With DFT (LDA), we obtain for Pt4Co4Ga (space group I4/mmm, tetragonal) a mean atomic volume of 12.7 Å^3/atom.

With DFT (PBEsol), we obtain for Pd5Zn3 (space group Cmmm) (+1.5% biaxial strain in the (010) plane) a mean atomic volume of 14.2 Å^3/atom.

Calculations on TiVPtS6 (space group Cm) (-2% biaxial strain in the (010) plane) with BEEF-vdW yield a mean atomic volume of 20.0 Å^3/atom.

Calculations on Nb8Mo (space group I4/mmm, tetragonal) with PET-OMat-S (machine-learned potential) yield a mean atomic volume of 18.0 Å^3/atom.

Calculations on Mg2Sc6O (space group Fm-3m) (at 4.5 GPa) with hybrid DFT (HSE06) yield a mean atomic volume of 19.7 Å^3/atom.

With DFT (PBEsol), we obtain for Cs2KSnOF5 (space group I4mm) (-1.6% uniaxial strain along [110]) a mean atomic volume of 19.3 Å^3/atom.

Calculations on HfV2N (space group P4/nmm, tetragonal) with OFR2 yield a mean atomic volume of 12.6 Å^3/atom.

Calculations on InAl2C (space group P63/mmc, hexagonal) (pressure: 2 GPa) with PBEsol+D3(BJ) yield a mean atomic volume of 14.0 Å^3/atom.

With BEEF-vdW, we obtain for GdSH (space group P4/nmm) (at 4 GPa) a mean atomic volume of 15.5 Å^3/atom.

Calculations on Au3Cu (space group Pm-3m) (-1% biaxial strain in the (111) plane) with DFT (r2SCAN) yield a mean atomic volume of 16.1 Å^3/atom. Measurements on unstrained Au3Cu (Pm-3m) find a volume of 15.76 Å³/atom (diffraction).

With GFN1-xTB (tight binding), we obtain for GeBi2Te4 (space group R-3m, rhombohedral) (-3.6% [11-20] uniaxial strain) a mean atomic volume of 28.1 Å^3/atom. When unstrained GeBi2Te4 (R-3m) is measured, the volume is 29.61 Å³/atom (diffraction).

Calculations on CuAlSiTe4 (space group I-4) with hybrid DFT (HSE06) yield a mean atomic volume of 29.7 Å^3/atom.

With DFT (PBEsol), we obtain for Zn5Hg2Se7 (space group R3m, rhombohedral) a mean atomic volume of 24.2 Å^3/atom.

With PET-OMAD-S (machine-learned potential), we obtain for MoNbAs3 (space group C2/m) (-0.8% biaxial strain in the (100) plane) a mean atomic volume of 17.6 Å^3/atom.

With DFT (r2SCAN), we obtain for Sc2FeZn4Ge2 (space group I4/mmm, tetragonal) (ferromagnetic (110) planes stacked antiferromagnetically) a mean atomic volume of 16.9 Å^3/atom.

Calculations on NaKSe (space group Cmme, orthorhombic) with MACE-MPA-0 (machine-learned potential) yield a mean atomic volume of 35.3 Å^3/atom. As measured, NaKSe (Pnma) has a volume of 28.00 Å³/atom (diffraction).

With WC, we obtain for TaCo2Al (space group Fm-3m, cubic) a mean atomic volume of 12.9 Å^3/atom.

With SevenNet-0 (machine-learned potential), we obtain for MnNiTe (space group R3m) a mean atomic volume of 17.5 Å^3/atom.

Calculations on IrAsS (space group Pmn21) with PET-OMat-S (machine-learned potential) yield a mean atomic volume of 17.3 Å^3/atom.

Calculations on Hf4Co2NiPt (space group Pmm2, orthorhombic) with DFT (r2SCAN) yield a mean atomic volume of 16.4 Å^3/atom.

With SevenNet-0 (machine-learned potential), we obtain for Al3SbAs2 (space group P-3m1, trigonal) (P-3m1 configuration, 17% heteroatomic pairs) a mean atomic volume of 20.3 Å^3/atom.

Calculations on GeClBr (space group C2/m) (at 2 GPa) with r2SCAN+rVV10 yield a mean atomic volume of 25.8 Å^3/atom.

Calculations on chalcopyrite copper indium disulfide with DFT (LDA) yield a mean atomic volume of 20.2 Å^3/atom. Measurements on CuInS2 (I-42d) find a volume of 21.20 Å³/atom (diffraction).

Calculations on LuGaO3 (space group Pm-3m, cubic) with hybrid DFT (HSE06) yield a mean atomic volume of 10.8 Å^3/atom.

With r2SCAN+D3(BJ), we obtain for PtNb2Te6 (space group C2/m, monoclinic) a mean atomic volume of 26.4 Å^3/atom.

Calculations on Sm2MnIr2 (space group C2/m) with PET-OMat-S (machine-learned potential) yield a mean atomic volume of 21.1 Å^3/atom.

With hybrid DFT (HSE06), we obtain for BeMnO2 (space group I-42d, tetragonal) (remark: not the ground state) a mean atomic volume of 9.6 Å^3/atom.

With DFT (r2SCAN), we obtain for CaIn2SiO6 (space group Cc, monoclinic) (pressure: 2 GPa) a mean atomic volume of 12.8 Å^3/atom.

Calculations on Hf5ZrC2P2 (space group Amm2, orthorhombic) (biaxially strained by +3% in the (100) plane) with PET-OMat-S (machine-learned potential) yield a mean atomic volume of 16.8 Å^3/atom.

With hybrid DFT (HSE06), we obtain for SrCaPb2Te4 (space group Imma, orthorhombic) (Imma configuration, 62% heteroatomic pairs) a mean atomic volume of 35.0 Å^3/atom.

With rev-vdW-DF2, we obtain for LaSiTe3 (space group P-31m) a mean atomic volume of 36.0 Å^3/atom.

With DFT (PBEsol), we obtain for NiCo3Ge3Si (space group R3, rhombohedral) (biaxially strained by -2.4% in the (10-10) plane) a mean atomic volume of 11.4 Å^3/atom.